TiMnIrGe (F-43m) / r²SCAN / heat of formation -0.5 eV per atom
PdCuSbSeS (Cmc2_1) / r²SCAN / heat of formation -0.4 eV per atom
MoSn3Se8 (P-3m1) / rev-vdW-DF2 / heat of formation -0.3 eV per atom
C6H14N4O4Se2 (P-1) / HSE06+D3(BJ) (remark: doubtful: it includes the strain energy of another functional's geometry) / heat of formation -0.4 eV per atom
Ru3Ga (Fm-3m) / PET-OMat-S (machine-learned potential) / heat of formation 0.1 eV per atom
AuSnSb (P-43m) / PET-OMAD-S (machine-learned potential) / heat of formation -0.1 eV per atom
Ta4Al (Fmmm) / PET-OMat-S (machine-learned potential) / heat of formation -0.1 eV per atom; vs lab value: Ta4Al (phase not stated): formation enthalpy = -43.5 kJ/mol (298 K, Knudsen effusion mass spectrometry)
MgMnAu2 (Fm-3m) / SevenNet-l3i5 (machine-learned potential) / heat of formation -0.4 eV per atom
VNb2Cr2N5 (Imm2) / r²SCAN (remark: doubtful: it includes the strain energy of another functional's geometry) / heat of formation -1.0 eV per atom
SrGe2Te3 (Immm) / r²SCAN / heat of formation -0.6 eV per atom
SrRu2Sn2 (I4/mmm) / MS2 / heat of formation -0.2 eV per atom
TiV3C3 (R3m) / PBEsol / heat of formation -0.6 eV per atom
La2CoN3 (Immm) / MACE-MPA-0 (machine-learned potential) / heat of formation -1.0 eV per atom
TiPd2Al (P6_3/mmc) / r²SCAN / heat of formation -0.7 eV per atom
Sn3SSeTe (C2), C2 order with 71% unlike pairs / BEEF-vdW (remark: doubtful: it includes the strain energy of another functional's geometry) / heat of formation -0.4 eV per atom
CoPd2PtS6 (R-3) / HSE06 / heat of formation -0.2 eV per atom
Nb2B3 (Cmcm) / r²SCAN / heat of formation -0.8 eV per atom
Zr2HgGa (P4/mmm) / HSE06 (remark: doubtful: it includes the strain energy of another functional's geometry) / heat of formation -0.4 eV per atom
Cu6Hf2TaAs6 (P-31m) / r²SCAN / heat of formation -0.4 eV per atom
Ge4SiC5 (R3m) / r²SCAN+rVV10 / heat of formation 0.8 eV per atom
Sc4NiPt2Pd (R-3m) / r²SCAN / heat of formation -1.0 eV per atom
MgGaScSe2STe (P1) / PBEsol / heat of formation -1.0 eV per atom
La4ZnAg2Ga (R3m), R3m order with 75% unlike pairs / BEEF-vdW (remark: doubtful: it includes the strain energy of another functional's geometry) / heat of formation -0.4 eV per atom
AuSn2Bi (P4/mmm) / BLYP / heat of formation 0.1 eV per atom
MgCdZnHgS4 (I-4) / HSE06 / heat of formation -0.9 eV per atom
TiMo3Si2C6 (P3m1) / MACE-MPA-0 (machine-learned potential) / heat of formation 0.2 eV per atom
Lu3IrO6 (R-3) / MS1 (remark: doubtful: it includes the strain energy of another functional's geometry) / heat of formation -2.8 eV per atom
MoFe2AuN (P4/mmm) / mBEEF / heat of formation -0.1 eV per atom
NbMo5 (P-3m1) / RPA@r²SCAN / heat of formation -0.1 eV per atom
Mn2Co3Si (P6_3/mmc) / r²SCAN / heat of formation -0.3 eV per atom
pyrite-type manganese ditelluride (Pa-3) / SCAN+rVV10 / heat of formation -0.3 eV per atom; vs lab value: formation enthalpy = -124.7 kJ/mol, or -0.4308 eV/atom (powder, 298 K, EMF with liquid electrolyte)
Pt5Ag3 (R-3m) / MACE-MPA-0 (machine-learned potential) / heat of formation 0.0 eV per atom